C32H16B2Co2O8 (P-1): calculated and measured properties

### Volume
| source | value | notes |
|---|---|---|
| experiment | 11.81 Å³/atom | 93 K, diffraction |
| rVV10 | 11.46 Å³/atom | calculated |